We ran PBEsol on TaAu$_{6}$Ni$_{2}$ (C2/m) and found that its atomic volume is 15.6 Å3/atom.
We ran MACE-MPA-0 (machine-learned potential) on CaScMn$_{2}$Ge$_{2}$ (P$\bar{3}$m1) and found that its bulk modulus B$_{0}$ is 54 GPa.
We ran GW (G₀W₀@PBEsol) on Mo$_{3}$Rh (Pm$\bar{3}$n) and found that its calculated bandgap is 0.00 eV.
When Li3BrI2 (Imm2) is calculated with HSE06, the calculated minimum vertical band gap is 5.463 eV.
When Pb$_{3}$SnO (Pm$\bar{3}$m) is calculated with HSE06, the calculated bandgap is 0.00 eV.
When ThZrTiO$_{6}$ (Cm) (-1.6% uniaxial strain along [100]) is calculated with HSE06, the longest center-to-vertex distance in the Th coordination polyhedron is 2.357 angstrom and the average transverse strain is 0.561 %.
When MnFePtPd (Imm2) (on the lattice of MnFePtNi) is calculated with PBEsol, the density of states N(E) averaged over approximately E$_{F}$ ± 0.4 eV is 1.169 states/eV per atom, the Voigt–Reuss–Hill shear modulus is 125.3 GPa, the polycrystalline Young's modulus (Hill) is 326.4 GPa, the largest local spin magnetic moment μ$_{spin}$ is 2.678 Bohr magnetons, the Hill-averaged Poisson ratio is 0.302 and the longitudinal acoustic velocity (polycrystalline average) is 5.584 km s⁻¹.
When Mg3Cu4Al (I4/mmm) is calculated with HSE06, the atomic volume is 15.0 Å3/atom.
We ran WC on ZrNbO4 (R-3m) (-1% uniaxial strain along [0001]) and found that its density of states N(E) averaged over approximately E$_{F}$ ± 0.2 eV is 1.006 states/eV per atom.
When cubic ZrCuF$_{6}$ is calculated with LDA, the spin polarisation of the electronic states near the Fermi level is -100 % and the largest local spin magnetic moment μ$_{spin}$ is 0.766 Bohr magnetons.
When C28H20F4N6 (P21/m) (at 3 GPa) is calculated with HSE06+D3(BJ), the calculated bandgap is 0.24 eV. Experimentally, C28H20F4N6 (P21/m) at ambient pressure has an optical gap of 0.81 eV (optical charge-transfer band).
We ran r²SCAN-L on LaPd$_{4}$Ga (Cmmm) and found that its heat of formation is -0.80 eV per atom.
We ran r²SCAN on HfNiGe$_{2}$ (Pmn2$_{1}$) (+3% biaxial strain in the (100) plane) and found that its density of states N(E) averaged over approximately E$_{F}$ ± 0.2 eV is 0.413 states/eV per atom, its E(ε) − E(0) is 15.35 meV per atom and its average in-plane normal stress (+ tensile, − compressive) is 5.052 GPa.
When Ag$_{6}$Si (P4/mmm) is calculated with PET-OMat-S (machine-learned potential), the lowest zone-center optical phonon frequency (negative if imaginary) is 67.95 cm-1.
When Mg$_{2}$Hg$_{4}$SSe$_{5}$ (P3m1) (-1% biaxial strain in the (0001) plane) is calculated with SevenNet-l3i5 (machine-learned potential), the E(ε) − E(0) is 1.345 meV per atom and the average in-plane normal stress (+ tensile, − compressive) is -0.749 GPa.
We ran r²SCAN on CaSc$_{2}$CSn (P4/mmm) and found that its heat of formation is -0.72 eV per atom.
When As$_{2}$OS$_{2}$ (P4/nmm) is calculated with r²SCAN+D3(BJ), the atomic volume is 16.6 Å3/atom.
When V$_{6}$MoFe (P4/mmm) (+0.8% biaxial strain in the (001) plane) is calculated with r²SCAN, the strain along the (001) plane normal is -0.692 %.
We ran PBEsol on caesium silver indium chloride double perovskite and found that its atomic volume is 28.0 Å3/atom. In the lab, it shows a volume of 28.68 Å³/atom (213 K, diffraction).
When NiGaO3 (P63/mmc) is calculated with r²SCAN, the optical reflectivity at a wavelength of 589 nm is 28.01 %, the n at 589 nm is 2.110, the k at 589 nm is 1.432, the n at 193 nm is 1.316 and the k at 193 nm is 0.822.
We ran PBEsol+U on CsMnBr3 (P63/mmc) (-1% biaxial strain in the (0001) plane) (remark: not the ground state) and found that its effective mass of electrons is 1.34 mₑ.
When RuCo$_{2}$Ni$_{2}$ (C2/m) is calculated with PBEsol (remark: doubtful: two programs disagree under PBEsol), the magnetization M is 0.78 Bohr magnetons per atom.
When Ta$_{2}$Se$_{3}$ (P2$_{1}$/m) (-1.5% biaxial strain in the (001) plane) is calculated with PBEsol, the density of states N(E) averaged over approximately E$_{F}$ ± 0.2 eV is 0.379 states/eV per atom, the E(ε) − E(0) is 4.439 meV per atom and the average in-plane normal stress (+ tensile, − compressive) is -2.420 GPa.
We ran r²SCAN on La$_{4}$CuO$_{7}$ (C2/m) (at 10 GPa) and found that its cell length a is 13.15 angstrom, its unit-cell edge length b is 3.981 angstrom, its cell length c is 8.916 angstrom, its crystal density is 7.159 g/cc, its average nearest-neighbor distance is 2.163 angstrom and its min. La–1NN distance is 2.241 angstrom.